Computed values

1. PtAu3 (P-6m2): optB88-vdW E_form 0.02 eV atom⁻¹
2. RuAsS (P21/c), on the lattice of RuAsSe: B1WC calculated electronic band gap 1.69 eV [measured: unstrained RuAsS (arsenopyrite type, P21/c): optical gap 1.2 eV (298 K, approximate, diffuse reflectance)]
3. CuMo₂ (I4/mmm): DFT-LDA electronic DOS in a window of about ±0.2 eV centered on the Fermi energy 1.051 states/eV per atom, mean Fermi speed 2.661 10⁵ m/s
4. BaMgO₈S₂ (R3̄), biaxially strained by -1.2% in the (101̄0) plane: r2SCAN+D3(BJ)-ATM calculated electronic band gap 7.09 eV
5. AgMg₅ (P6̄2m): DFT-LDA calculated electronic band gap 0.00 eV
6. 1T-PdSe2 (P-3m1), at 15 GPa: HSE12s (remark: without LO-TO splitting) highest-frequency Γ mode without LO–TO splitting 267 cm-1 [measured: PdSe2 (orthorhombic puckered pentagonal layered, Pbca) at ambient pressure: highest zone-centre phonon 271.5 cm⁻¹ (300 K, Raman)]
7. InNiRuSc (F4̄3m): DFT-LDA E_form -0.40 eV atom⁻¹
8. C₂TiZr (P3̄m1): AM05 E_form -0.74 eV atom⁻¹